Calculations on MgCoNbO4 (P4122) with DFT-r2SCAN yield a net magnetic moment μ of 0.29 μB per atom.
Calculations on CsCrP2Se7 (C2) with MACE-MPA-0 (machine-learned potential) yield an average volume per atom of 31.3 Å³ per atom.
Experimentally, GdCrO3 (Pnma) has a = 5.515, b = 7.6, c = 5.312 Å (diffraction, on the paper's own axes). With PBE+U, we obtain for GdCrO3 (Pnma) a cell parameter a of 5.625 Å, a lattice constant b of 7.720 Å and a lattice parameter c of 5.377 Å.
In experiments on unstrained Lu (P63/mmc), the volume is 29.69 Å³/atom (diffraction). With PET-OMAD-S (machine-learned potential), we obtain for hexagonal close-packed Lu (biaxial ε∥ = +3%, (0001) plane) an average volume per atom of 28.3 Å³ per atom.